When Ga₅Si₂As₅ (P4̄2₁c, #114) is calculated with r2SCANh, the calculated minimum vertical gap between the valence and conduction bands is 1.82 eV, the calculated band gap including spin-orbit coupling is 1.58 eV, the crystal density is 4.69 g/cm³ and the energy above the convex hull of competing phases is 110 meV/atom.
We ran HSE06 on ZnAlNOF6 (Imma) and found that its calculated minimum vertical gap between the valence and conduction bands is 2.39 eV.
When Tl2Cu2SiSe4 (Ibam) is calculated with HSE06, the calculated minimum vertical gap between the valence and conduction bands is 1.80 eV, the calculated band gap including spin-orbit coupling is 1.28 eV, the crystal density is 6.66 g/cm³ and the energy above the convex hull of competing phases is -9 meV/atom.
When Mn₄Si₇ (P4̄c2, #116) is calculated with HSE06, the calculated minimum vertical gap between the valence and conduction bands is 1.36 eV. As measured, Mn4Si7 (P-4c2) has a smallest direct gap of 0.9 eV (film, optical absorption).
We ran r2SCAN+U on TaV₃O₁₀ (Pc, #7) and found that its calculated minimum vertical gap between the valence and conduction bands is 2.01 eV.
We ran HSE06 on BeS (P6₃mc, #186) and found that its calculated minimum vertical gap between the valence and conduction bands is 5.73 eV.
We ran r2SCANh on ordered Rb₀.₅K₀.₅HgSbTe₂.₅Se₀.₅ (Pmn2₁, #31) and found that its calculated minimum vertical gap between the valence and conduction bands is 1.52 eV, its crystal density is 5.34 g/cm³ and its energy above the convex hull of competing phases is 16 meV/atom.
We ran HSEsol on MgAl₄Te₇ (Imm2, #44) and found that its calculated minimum vertical gap between the valence and conduction bands is 1.57 eV and its crystal density is 4.49 g/cm³.
We ran HSE06+D3 on ordered Sn₀.₇₅Ge₀.₂₅S₂ (P3̄m1, #164) and found that its calculated minimum vertical gap between the valence and conduction bands is 2.15 eV, its crystal density is 4.51 g/cm³ and its energy above the convex hull of competing phases is 41 meV/atom.
We ran HSEsol on K3As4OBr2Cl4F7 (P1) and found that its calculated minimum vertical gap between the valence and conduction bands is 4.96 eV, its calculated band gap including spin-orbit coupling is 4.91 eV, its crystal density is 2.75 g/cm³ and its energy above the convex hull of competing phases is 30 meV/atom.
We ran HSE06 on OsAs₂P₂ (P2₁/c, #14) and found that its calculated minimum vertical gap between the valence and conduction bands is 1.10 eV.
When TlAgS (Pbca, #61) is calculated with r2SCAN, the calculated minimum vertical gap between the valence and conduction bands is 0.39 eV.